Computed values

We ran PBEsol on Sc2GaAlO6 [R3, rhombohedral] (under 10 GPa pressure) and found that its lattice constant a is 5.065 Å, its lattice constant c is 13.11 Å, its density is 4.835 g/cm³, its mean distance to the nearest neighbour is 1.910 Å, its shortest distance from Al to its first shell of neighbours is 1.853 Å and its longest distance from Al to its first shell of neighbours is 1.937 Å.
When In2Ga3YN6 [P3m1, trigonal] ((0001)-plane biaxial strain: -0.75%) is calculated with PBEsol, the lattice constant a is 3.368 Å, the lattice constant c is 16.66 Å, the density is 6.206 g/cm³, the mean distance to the nearest neighbour is 1.999 Å, the shortest distance from Y to its first shell of neighbours is 2.142 Å and the longest distance from Y to its first shell of neighbours is 2.288 Å.
When AlB2N3 [Cmc21] (at 16 GPa) is calculated with r2SCAN, the lattice constant a is 2.676 Å, the lattice constant b is 14.46 Å, the lattice constant c is 4.267 Å, the density is 3.646 g/cm³ and the mean distance to the nearest neighbour is 1.589 Å.
We ran r2SCAN on AuCu2Sn3 [Cm] (+1.5% biaxial strain in the (001) plane) and found that its lattice constant a is 12.88 Å, its lattice constant b is 4.298 Å, its lattice constant c is 8.846 Å, its density is 9.223 g/cm³, its mean distance to the nearest neighbour is 2.624 Å and its shortest distance from Cu to its first shell of neighbours is 2.515 Å.
We ran PBE on SnWO5 [I4mm] (at 3 GPa) and found that its lattice constant a is 5.309 Å, its lattice constant c is 9.151 Å, its density is 4.925 g/cm³ and its mean distance to the nearest neighbour is 1.855 Å.
We ran PBE on SnGe [R-3m] and found that its lattice constant a is 4.388 Å, its lattice constant c is 21.86 Å, its density is 5.230 g/cm³, its mean distance to the nearest neighbour is 2.662 Å and its shortest distance from Sn to another atom is 2.690 Å.
When AlB2-type HfB2 (under 8 GPa pressure) is calculated with PBEsol, the lattice constant a is 3.101 Å, the lattice constant c is 3.415 Å, the density is 11.69 g/cm³, the mean distance to the nearest neighbour is 2.018 Å, the shortest distance from Hf to its first shell of neighbours is 2.474 Å and the longest distance from Hf to its first shell of neighbours is 2.474 Å. As measured, HfB2 (C32, P6/mmm) at ambient pressure has a = 3.142, c = 3.475 Å (B-rich). As measured, HfB2 (P6/mmm) at ambient pressure has a density of 11.19 g/cm³.
We ran PBE on ZrNb4C2N3 [R-3m] (at 5 GPa) and found that its lattice constant a is 3.158 Å, its lattice constant c is 38.60 Å, its density is 7.904 g/cm³, its mean distance to the nearest neighbour is 2.210 Å and its mean distance from the Zr site to its 6 nearest neighbours is 2.306 Å.
We ran PBEsol on ScGaSi2O7 [C2, monoclinic] (under 10 GPa pressure) and found that its lattice constant a is 6.252 Å, its lattice constant b is 8.080 Å, its lattice constant c is 4.569 Å, its density is 4.148 g/cm³, its mean distance to the nearest neighbour is 1.688 Å and its shortest distance from Ga to its first shell of neighbours is 1.932 Å.
When FeCoNi2 [R3m, rhombohedral] (under 1.5 GPa pressure) is calculated with PBEsol, the lattice constant a is 3.928 Å, the lattice constant c is 19.20 Å, the density is 9.016 g/cm³, the mean distance to the nearest neighbour is 2.357 Å, the shortest distance from Co to its first shell of neighbours is 2.300 Å and the longest distance from Co to its first shell of neighbours is 2.797 Å.
We ran PBEsol on Cs2Pb2Cl3IBr2 [Pmm2] (+1% biaxial strain in the (001) plane) and found that its lattice constant a is 5.632 Å, its lattice constant b is 6.145 Å, its lattice constant c is 11.54 Å, its density is 4.460 g/cm³, its mean distance to the nearest neighbour is 3.074 Å and its shortest distance from Pb to its first shell of neighbours is 2.793 Å.
We ran PBE on paraelectric LiNbO3 ((11-20)-plane biaxial strain: +0.5%) and found that its lattice constant a is 5.240 Å, its lattice constant c is 13.87 Å, its density is 4.486 g/cm³, its mean distance to the nearest neighbour is 1.994 Å, its shortest distance from Nb to its first shell of neighbours is 1.997 Å and its longest distance from Nb to its first shell of neighbours is 2.003 Å. Experimentally, unstrained LiNbO3 (R-3c) has a = 5.138, c = 13.499 Å (diffraction). Experimentally, unstrained LiNbO3 (trigonal, R3c) has a density of 4.64 g/cm³ (X-ray density).
We ran PBE on a freestanding sheet of Hf2S3Se and found that its lattice constant a is 3.681 Å, its lattice constant b is 6.373 Å, its mean distance to the nearest neighbour is 2.575 Å and its height between the outermost atoms is 3.066 Å.
When Li2Ag3In3 [Cm] (+1.5% biaxial strain in the (001) plane) is calculated with PBE, the lattice constant a is 8.973 Å, the lattice constant b is 4.560 Å, the lattice constant c is 8.900 Å, the density is 7.208 g/cm³, the mean distance to the nearest neighbour is 2.874 Å and the shortest distance from In to its first shell of neighbours is 2.820 Å.
We ran PBE on TbNiGa4 [Cmcm, orthorhombic] and found that its lattice constant a is 4.116 Å, its lattice constant b is 15.35 Å and its lattice constant c is 6.585 Å.
We ran PBEsol on Ti2NbN3 [P-3m1, trigonal] and found that its lattice constant a is 3.008 Å, its lattice constant c is 7.434 Å, its density is 6.576 g/cm³ and its mean distance to the nearest neighbour is 2.116 Å.
We ran PBE on Y2CdZrO6 [P2_1/c, monoclinic] and found that its lattice constant a is 9.135 Å, its lattice constant b is 5.379 Å, its lattice constant c is 5.757 Å, its density is 5.607 g/cm³, its mean distance to the nearest neighbour is 2.158 Å and its β of the conventional cell is 91.12 °.
We ran PBEsol on Ru2Rh3Co3 [P3m1] (+2% biaxial strain in the (0001) plane) and found that its lattice constant a is 2.688 Å, its lattice constant c is 16.46 Å, its density is 11.09 g/cm³, its mean distance to the nearest neighbour is 2.554 Å, its shortest distance from Co to its first shell of neighbours is 2.528 Å and its longest distance from Co to its first shell of neighbours is 2.688 Å.
We ran PBEsol on HfTaC2 [R-3m] and found that its lattice constant a is 3.189 Å, its lattice constant c is 15.69 Å, its density is 13.82 g/cm³ and its mean distance to the nearest neighbour is 2.245 Å. Experiment gives Ta0.5Hf0.5C (alloy, rock salt, Fm-3m) a density of 13.6 g/cm³ (X-ray diffraction).
When TaNBr [R3m] (at 1 GPa) is calculated with rev-vdW-DF2, the lattice constant a is 3.165 Å, the lattice constant c is 32.90 Å, the density is 9.598 g/cm³, the mean distance to the nearest neighbour is 2.385 Å and the mean distance from the N site to its 3 nearest neighbours is 2.134 Å.
We ran PBE on NaLiSiH6 [F-43m, cubic] and found that its lattice constant a is 7.057 Å, its density is 1.211 g/cm³, its mean distance to the nearest neighbour is 1.740 Å, its shortest distance from Li to its first shell of neighbours is 1.923 Å and its longest distance from Li to its first shell of neighbours is 1.923 Å.
We ran r2SCAN on InGaSe3 [C2/m, monoclinic] and found that its lattice constant a is 16.55 Å, its lattice constant b is 4.001 Å, its lattice constant c is 7.756 Å, its density is 5.595 g/cm³, its mean distance to the nearest neighbour is 2.562 Å and its β of the conventional cell is 103.1 °.
When ZnIn2SnO6 [P-6m2, hexagonal] is calculated with r2SCAN, the lattice constant a is 3.524 Å, the lattice constant c is 11.86 Å, the density is 6.637 g/cm³ and the mean distance to the nearest neighbour is 2.040 Å.
We ran PBEsol on NaLiCu2Se2 [Immm, orthorhombic] ((001)-plane biaxial strain: +2%) and found that its lattice constant a is 5.590 Å, its lattice constant b is 10.32 Å, its lattice constant c is 10.61 Å, its density is 3.420 g/cm³, its mean distance to the nearest neighbour is 2.405 Å and its shortest distance from Cu to its first shell of neighbours is 2.242 Å.